Computed values

According to r²SCAN, the (11-20) facet of InLaO3 (space group P63/mmc, #194) (thickness t = 7.6 Å) has a theoretical E_g of 2.71 eV.

At the GGA-PBEsol level, Pt substituting for Rh (next to 8 Hf and 6 Rh) in Hf4MnRh3 (space group P4/mmm) (1 in 12) shows a lattice constant a of 3.200 Å, a c of 12.87 Å, a mean dopant–neighbour distance over the 14 closest atoms of 2.987 Å and a ΔV_atom/V_atom of 0.410 %.

According to GGA-PBEsol, the (11-20) facet of AuBa2N (space group R-3m, #166) (thickness t = 18.0 Å) has a surface energy per unit area of 0.49 J m-2.

According to LDA, the (110) facet of WVTaSi6 (space group Fmm2, #42) (thickness t = 7.9 Å) has a theoretical E_g of 0.00 eV.

At the PET-MAD-S 1.6 (machine-learned potential) level, a neutral Mg-site vacancy (11-fold site) in Ga4Mg6Ba (space group P-6m2, #187) (pure-element reservoirs, 33-atom supercell) shows a formation energy of 1.27 eV.

According to SevenNet-l3i5 (machine-learned potential), SmTl (space group Pm-3m) has a volume of 28.9 Å^3/atom. In experiments on it, the volume is 28.09 Å³/atom (diffraction).

At the r²SCAN level, a sheet of PdTeO3 (space group P21/m) (2 layers) shows an electron affinity χ of 3.51 eV.

At the r²SCAN level, the (010) facet of MoW3V3 (space group P-1, #2) (thickness t = 12.6 Å) shows a D(E) averaged from about 0.2 eV below to about 0.2 eV above E_F of 0.811 states/eV per atom.

At the r2SCAN+D3(BJ) level, Zn3CuNb2 (space group P63/mmc, #194) shows a D(E) averaged from about 0.4 eV below to about 0.4 eV above E_F of 0.792 states/eV per atom.

At the GGA-PBEsol level, O replacing N in Zn2Mo3N (space group P4132, #213) (1/4 substitution) (remark: doubtful) shows an energy of substitution of -0.25 eV.

At the r²SCAN level, the (010) surface of ScTaO4 (space group Pmn21) (12.6 Å film) shows an ionization energy of 7.26 eV.

At the r²SCAN level, a neutral O-site vacancy (site 4 of 8) in Ag2Te3Mo3O16 (space group C2, #5) (24 atoms/cell) shows an average outward displacement of the defect's nearest neighbors of -0.313 Å and a max. displacement of host atoms of 0.937 Å.

At the GGA-PBEsol level, FeCrRhRuP4 (space group Pm, #6) shows a ρ_calc of 7.350 g/cc, an average distance from each atom to its closest neighbor of 2.275 Å, a lattice constant a of 5.361 Å, a cell length b of 3.065 Å, a c of 5.991 Å and an angle between the a and c axes of the conventional cell of 90.35 deg.

At the LDA level, ZnPtHfMg (space group F-43m, #216) (remark: doubtful: it includes the strain energy of another functional's geometry) shows a formation energy per atom of -0.65 eV/atom.

At the GGA-PBEsol level, the (010) surface of Ba2CaWO6 (space group C2/m) (8.8 Å film) shows a surface energy per unit area of 1.03 J m-2.

At the r²SCAN level, N replacing C in AgRuSc2C (space group P4/mmm, #123) (1/6 substitution) shows a lattice constant a of 4.564 Å, a c of 3.868 Å, a mean dopant–neighbour distance over the 2 closest atoms of 1.979 Å and a ΔV_atom/V_atom of -0.650 %.

According to r²SCAN, Ru6Cu2Ni (space group Immm, #71) has a D(E) averaged from about 0.4 eV below to about 0.4 eV above E_F of 0.829 states/eV per atom and a ΔE_mix vs. I4/mmm NiCu8 and I4/mmm NiRu8 of 44.32 meV atom⁻¹.

At the r²SCAN level, the (001) facet of FeLiSi2O6 pyroxene (space group C2/c, #15) (thickness t = 9.9 Å) (remark: not the ground state) shows a maximum atom-resolved spin moment of 3.958 Bohr magnetons.

At the HSE level, the (010) facet of CsBC2F8 (space group P21/m, #11) (thickness t = 7.5 Å) shows a theoretical E_g of 7.64 eV.

At the LDA level, NbTaSr3O8 (space group R3m, #160) (remark: doubtful: the cell and its end members may not have kept one structure) shows a ΔE_mix vs. R-3m Sr3Ta2O8 and R-3m Sr3Nb2O8 of 0.146 meV atom⁻¹.

At the SevenNet-0 (machine-learned potential) level, Hf substituting for Ti in Ti2WAl (space group Fm-3m) (1 in 16) shows an energy of substitution of 0.31 eV.

According to WC, the (110) facet of InAu5 (space group P2/m, #10) (thickness t = 8.5 Å) (remark: doubtful: the cells may differ in a second way, such as a distortion that only some of them made, so their differences needn't come from the stated change) has a workfunction of 4.73 eV.

At the HSE level, the (110) facet of Ga5Mg (space group C2/m, #12) (thickness t = 14.7 Å) (remark: doubtful: it includes the strain energy of another functional's geometry) shows a surface energy per unit area of 0.53 J m-2.

At the HSE level, CuScSSe (space group C2/m, #12) shows a lattice constant a of 14.12 Å, a cell length b of 3.789 Å, a c of 6.613 Å, a ρ_calc of 4.580 g/cc, an average distance from each atom to its closest neighbor of 2.410 Å and an angle between the a and c axes of the conventional cell of 115.9 deg.

According to HSE06+D3(BJ), AuAs2F12 (space group P-1, #2) has a D(E) averaged from about 0.4 eV below to about 0.4 eV above E_F of 0.165 states/eV per atom.

According to r²SCAN, the (11-20) facet of Cu7Pd2 (space group P-31m, #162) (thickness t = 4.5 Å) (remark: doubtful) has a D(E) averaged from about 0.2 eV below to about 0.2 eV above E_F of 0.271 states/eV per atom.

According to HSE, the (100) facet of Pt4Mo (space group I4/m, #87) (thickness t = 12.4 Å) has a D(E) averaged from about 0.2 eV below to about 0.2 eV above E_F of 0.505 states/eV per atom.

According to r2SCAN+rVV10, a sheet of Tl2ZrBr6 (space group R-3) (1 layer) has a formation energy per atom of -1.48 eV/atom.

At the HSE level, PtLi3NaO4 (space group Cm, #8) shows a volume of 11.4 Å^3/atom.

According to r²SCAN, a neutral F interstitial defect in AlIn6P7 (space group R3m, #160) (42 atoms/cell) has a max. displacement of host atoms of 0.317 Å.

At the r²SCAN level, Al8Pd4Sr (space group C2/m, #12) shows a D(E) averaged from about 0.4 eV below to about 0.4 eV above E_F of 0.269 states/eV per atom.

According to GGA-PBEsol, the (11-20) surface of TmPtP (space group P-6m2) (4.1 Å film) has a D(E) averaged from about 0.2 eV below to about 0.2 eV above E_F of 3.075 states/eV per atom, a spin polarization near the Fermi level of -85.10 % and a maximum atom-resolved spin moment of 1.371 Bohr magnetons.